DFT results

PBEsol gives monoclinic In1 La1 Se3 (P2<sub>1</sub>/m) a mean distance from the La site to its 6 nearest neighbours of 2.994 Å. HSE06 gives monoclinic Al3 Co2 Ni1 (C2/m) (under biaxial strain of -1.5% in the (001) plane) (remark: without LO-TO splitting) a highest zone-center phonon of 426 cm-1. MACE-MPA-0 (machine-learned potential) predicts that orthorhombic N2 V1 W2 Zr1 (Amm2) has a lowest optical phonon at the zone centre (negative if imaginary) of -75.93 cm⁻¹. r2SCAN predicts that CaLaZn4 (Imm2) has a density of states within about 0.2 eV of the Fermi level of 0.675 states/eV per atom. PET-OMat-S (machine-learned potential) gives trigonal Al2 C2 Ta1 Ti3 (P3m1) a lowest optical phonon at the zone centre (negative if imaginary) of 80.49 cm⁻¹. r2SCAN+SOC gives orthorhombic Al1 Nb1 W1 (Fmm2) a density of states within about 0.2 eV of the Fermi level of 0.407 states/eV per atom. PET-OMat-S (machine-learned potential) predicts that Y2Co2RhGe (C2/m) (remark: without LO-TO splitting) has a highest zone-center phonon of 271 cm-1. MACE-MPA-0 (machine-learned potential) gives tetragonal Au1 C1 Ni1 Y2 (P4/mmm) an elastic constant C44 of 32.28 GPa, a Poisson's ratio (Hill average) of 0.308, a longitudinal speed of sound in a polycrystal of 4.566 km/s, a transverse speed of sound in a polycrystal of 2.405 km/s and an elastic Debye temperature of 302.6 K. HSE06 predicts that tetragonal CoB (cobalt monoboride) (I4<sub>1</sub>/amd) (remark: doubtful: it includes the strain energy of another functional's geometry) has a formation energy of -0.06 eV/atom. PBEsol gives RbKCsRhH6 (P3m1) a lowest optical phonon at the zone centre (negative if imaginary) of 33.70 cm⁻¹, a mean electronic relative permittivity of 2.757, a long-wavelength refractive index (mean over directions) of 1.661 and a birefringence (extraordinary less ordinary index) of 0.029. r2SCAN predicts that Lu2RuNi3 (R-3m) (-2.4% biaxial strain in the (10-10) plane) has a volume of 14.7 Å³/atom. PBEsol predicts that triclinic P1 Sb3 Si1 Sn1 Zn2 (P1) has a shear modulus (Hill average) of 30.65 GPa, a Young's modulus (Hill average) of 78.03 GPa, a highest zone-centre vibration of the computed cell of 408.9 cm⁻¹, an energy of mixing from Zn2SnSiP4 and Zn2SnSiSb4 in the I-4 structure of 22.11 meV/atom, a Poisson's ratio (Hill average) of 0.273 and a longitudinal speed of sound in a polycrystal of 4.318 km/s. HSE06 predicts that hexagonal Al3 Mo1 (P6<sub>3</sub>/mmc) has a density of states within about 0.2 eV of the Fermi level of 0.549 states/eV per atom. WC predicts that La2SnN (R-3m) has a density of states within about 0.2 eV of the Fermi level of 0.408 states/eV per atom and a mean Fermi velocity of 4.776 10⁵ m/s. PBEsol gives LiCd2GaS4 (I-42m) (+1.5% biaxial strain in the (001) plane) (remark: without LO-TO splitting) a highest zone-center phonon of 340 cm-1. HISS gives orthorhombic Al4 Mo3 Rh1 (Cmmm) (at the lattice parameters of Ru<sub>3</sub>RhAl<sub>4</sub>) a density of states within about 0.2 eV of the Fermi level of 0.377 states/eV per atom. r2SCAN gives rhombohedral Al2 In3 P3 Sb2 (R3m) (strained +0.75% in shear between [11-20] and [0001]) a mean distance to the nearest neighbour of 2.538 Å, a shortest distance from Sb to its first shell of neighbours of 2.627 Å and a longest distance from Sb to its first shell of neighbours of 2.815 Å. When WS2 (P63/mmc) at ambient pressure is measured, the thermal conductivity is 53 W/(m K) (bilayer), the thermal conductivity is 124 W/(m K) (in the basal plane, 295 K) and the thermal conductivity is 2.9 W/(m K) (along c, 295 K, frequency-domain thermoreflectance). PET-OMat-S+D3(BJ) (machine-learned potential) gives 3R-tungsten disulfide (R3m) (under 1 GPa) a mean lattice thermal conductivity at 300 K of 126.4 W/(m K), a lattice thermal conductivity across the c axis at 300 K of 187.7 W/(m K), a lattice thermal conductivity along the c axis at 300 K of 3.738 W/(m K) and a mean lattice thermal conductivity at 300 K with a single isotope of each element of 174.6 W/(m K). PBEsol predicts that orthorhombic ordered Zr<sub>0.25</sub>Hf<sub>0.75</sub>C (Pmmm) (at the lattice parameters of ZrNb<sub>3</sub>C<sub>4</sub>) has a resistivity at 300 K of 10.5 μΩ cm. LDA (VWN) predicts that tetragonal CoSn<sub>2</sub> (cobalt distannide) (I4/mcm) has a density of states within about 0.2 eV of the Fermi level of 0.504 states/eV per atom. HSE06 gives triclinic Cd1 P3 Sb1 Si2 Zn1 (P1) a mean distance from Sb to its 4 nearest neighbours of 2.605 Å. SOGGA gives tetragonal Al3 Co2 Mn1 (P4/mmm) a lowest optical phonon at the zone centre (negative if imaginary) of 172.1 cm⁻¹. vdW-DF-cx gives Ca2Pd2Mg (Immm) (remark: doubtful: it includes the strain energy of another functional's geometry) a formation energy of -0.63 eV/atom. DD-RSH-CAM gives rhombohedral K2 O8 Pb1 Se2 (R-3m) a calculated band gap of 7.28 eV. N12 gives orthorhombic Al1 Ga2 N4 Sc1 (Pmm2) (+1% axial strain in the [100] direction) a calculated band gap of 2.73 eV. LDA gives SrInF6 (Fm-3m) a bulk modulus of 51 GPa. revTPSS gives rhombohedral Al1 As1 In3 P3 (R3m) a calculated band gap of 1.07 eV. PBEsol gives orthorhombic ordered Zn<sub>0.5</sub>Hg<sub>0.5</sub>S (Pmn2<sub>1</sub>) (under biaxial strain of +0.75% in the (001) plane) a volume of 23.1 Å³/atom. r2SCAN gives orthorhombic Cd5 Mg1 S4 Se2 (Pmm2) a density of 4.638 g/cm³, a mean distance to the nearest neighbour of 2.537 Å, a lattice constant a of 4.193 Å, a lattice constant b of 12.59 Å, a lattice constant c of 5.918 Å and a mean distance from the Mg site to its 4 nearest neighbours of 2.516 Å. mBEEF predicts that trigonal C4 Cr2 Mo1 Si1 (P3m1) has a volume of 11.5 Å³/atom. r2SCAN gives trigonal Mg2 Pd3 Sb1 (P-3m1) (under biaxial strain of +2.4% in the (0001) plane) (remark: doubtful) an energy relative to the unstrained cell of 12.25 meV/atom. r2SCAN gives monoclinic Au1 Co1 Na2 O4 (Cm) (under biaxial strain of +1.5% in the (100) plane) a volume of 14.2 Å³/atom.